First-principles data

tetragonal scheelite BiVO4 [I41/a], -3% uniaxial strain along [001] by PBEsol -> electron effective mass m* 1.06 m_e
W₂TiMoS₈ [P3m1, No. 156], (0001) plane strained biaxially by -0.8% by BEEF-vdW -> strain-induced change in total energy 2.017 meV/atom, average in-plane stress (tensile positive) -1.924 GPa
Li3AgLu4Se8 [P-3m1] by PBEsol -> cell volume per atom 21.7 Å3/atom
Y₃PdMg₂ [P4/mmm, No. 123] by PET-OMat-S (machine-learned potential) -> bulk modulus B 50 GPa
cubic antiperovskite Ca₃GeO by LDA -> cell volume per atom 19.5 Å3/atom [measured: volume = 21.14 Å³/atom (diffraction)]
NiAs-type AlAs [P6₃/mmc, No. 194], (0001) plane strained biaxially by +1% by r2SCAN -> cell volume per atom 18.3 Å3/atom [measured: unstrained AlAs (F-43m): volume = 22.67 Å³/atom (diffraction)]
Au2Ag6Bi [Immm] by BEEF-vdW -> calculated electronic band gap 0.00 eV
YPd5Al2 [I4/mmm], at 5 GPa by PBEsol -> calculated electronic band gap 0.00 eV
K₂CuCoH₆ [P-3m1, No. 164] by r2SCAN -> cell volume per atom 12.5 Å3/atom
Zr₃PtPdNiAl₃ [P-62m, No. 189] by r2SCAN -> density of states within about 0.4 eV of the Fermi energy 0.426 states/eV per atom
Na₂SeS [P6₃mc, No. 186], (10-10) plane strained biaxially by +0.8% by r2SCAN -> electron effective mass m* 0.41 m_e
Mg₃Hg₄Se₇ [R3m, No. 160], R3m ordering, 43% unlike pairs by B3LYP+SOC -> calculated electronic band gap 0.89 eV